{"compound": "α-BeO", "system": "+2% [11-20] uniaxial strain", "method": "DFT (r2SCAN)", "V/N [Å^3/atom]": 7.0, "measured": "unstrained BeO (P63mc): volume 6.90 Å³/atom (diffraction)"}
{"compound": "Hf3TaIn8", "space_group": "I4/mmm", "method": "DFT (r2SCAN)", "V/N [Å^3/atom]": 22.8}
{"compound": "Ag3Sn", "space_group": "Pm-3m", "method": "PET-OMAD-S (machine-learned potential)", "V/N [Å^3/atom]": 18.2, "measured": "Ag3Sn (Pmmn): volume 18.49 Å³/atom (diffraction)"}
{"compound": "TiSe2Cl2", "space_group": "P-1", "method": "r2SCAN+D3(BJ)", "V/N [Å^3/atom]": 23.3}
{"compound": "SnGe6C", "space_group": "Cm", "method": "PET-OMAD-S (machine-learned potential)", "V/N [Å^3/atom]": 20.7}
{"compound": "CsAuSe2O8", "space_group": "P-1", "method": "MACE-MPA-0+D3(BJ) (machine-learned potential)", "V/N [Å^3/atom]": 18.5}
{"compound": "Al2S2Se", "space_group": "I41md", "method": "DFT (LDA)", "V/N [Å^3/atom]": 23.1}
{"compound": "RbLiHgSe2", "space_group": "I-4m2", "method": "DFT (r2SCAN)", "V/N [Å^3/atom]": 27.2}
{"compound": "HfAgGa", "space_group": "P-6m2", "method": "hybrid DFT (HSE06)", "V/N [Å^3/atom]": 18.1}
{"compound": "GaSc2BP4", "space_group": "Pm", "method": "DFT (r2SCAN)", "V/N [Å^3/atom]": 17.4}
{"compound": "SrTiSb", "space_group": "I4/mmm", "method": "DFT (r2SCAN)", "V/N [Å^3/atom]": 27.7}
{"compound": "BaCaZn2Ge2", "space_group": "P-3m1", "method": "AM05", "V/N [Å^3/atom]": 23.7}
{"compound": "AuCu", "space_group": "Pm-3m", "method": "r2SCAN+D3(BJ)-ATM", "V/N [Å^3/atom]": 14.4, "measured": "AuCu (P4/mmm): volume 14.39 Å³/atom (diffraction)"}
{"compound": "Ir2In2Al", "space_group": "C2/m", "method": "DFT (r2SCAN)", "V/N [Å^3/atom]": 17.8}
{"compound": "GeTe2", "space_group": "P21/c", "method": "HSE06+D3(BJ)", "V/N [Å^3/atom]": 30.2}
{"compound": "Ba2GeO4", "space_group": "I4/mmm", "system": "-1% [001] uniaxial strain", "method": "rigid-ion Morse (force field)", "V/N [Å^3/atom]": 14.6}
{"compound": "Ta2WMo", "space_group": "P4/mmm", "method": "MACE-MPA-0 (machine-learned potential)", "V/N [Å^3/atom]": 17.0}
{"compound": "TiSnPtS6", "space_group": "R3", "system": "at 6 GPa", "method": "PET-MAD-S 1.6+D3(BJ) (machine-learned potential)", "V/N [Å^3/atom]": 18.3}
{"compound": "B3N2P", "space_group": "I-4m2", "system": "+3% [100] uniaxial strain", "method": "DFT (PBEsol)", "V/N [Å^3/atom]": 7.8}
{"compound": "GaSiS", "space_group": "R-3m", "method": "rev-vdW-DF2", "V/N [Å^3/atom]": 21.7}
{"compound": "Si3Ge2Sn", "space_group": "I-4m2", "system": "+1.2% [001] uniaxial strain", "method": "OFR2", "V/N [Å^3/atom]": 22.9}
{"compound": "Ga2H2IBr3", "space_group": "P3m1", "method": "rVV10", "V/N [Å^3/atom]": 21.2}
{"compound": "NbTiS4", "space_group": "P-1", "method": "vdW-DF", "V/N [Å^3/atom]": 21.3}
{"compound": "Ca2La4Ge2ON", "space_group": "I4/mmm", "method": "hybrid DFT (HSE06)", "V/N [Å^3/atom]": 23.8}
{"compound": "Cd2Hg2ZnS5", "space_group": "I-4m2", "method": "DFT (PBEsol)", "V/N [Å^3/atom]": 23.7}
{"compound": "NaLaIn2Cl6", "space_group": "R3", "method": "PET-OMAD-S (machine-learned potential)", "V/N [Å^3/atom]": 30.9}
{"compound": "Zr3Al", "space_group": "Pmmn", "method": "PET-MAD-S 1.6 (machine-learned potential)", "V/N [Å^3/atom]": 21.3, "measured": "Zr3Al (Pm-3m): volume 21.18 Å³/atom (diffraction)"}
{"compound": "TaW2Ga", "space_group": "P4/mmm", "method": "DFT (r2SCAN)", "V/N [Å^3/atom]": 16.1}
{"compound": "Ag4Zn2Si2Se3S5", "space_group": "P1", "system": "+4.5% uniaxial strain along [100]", "method": "DFT (r2SCAN)", "V/N [Å^3/atom]": 22.4}
{"compound": "chalcostibite CuSbS2", "space_group": "Pnma", "method": "PET-OMat-S (machine-learned potential)", "V/N [Å^3/atom]": 21.2, "measured": "volume 20.69 Å³/atom (diffraction)"}
{"compound": "Y3RuNi2", "space_group": "P4/mmm", "method": "optPBE-vdW", "V/N [Å^3/atom]": 19.6}
{"compound": "Te2O2I7Br", "space_group": "P1", "method": "sX-LDA", "V/N [Å^3/atom]": 35.2}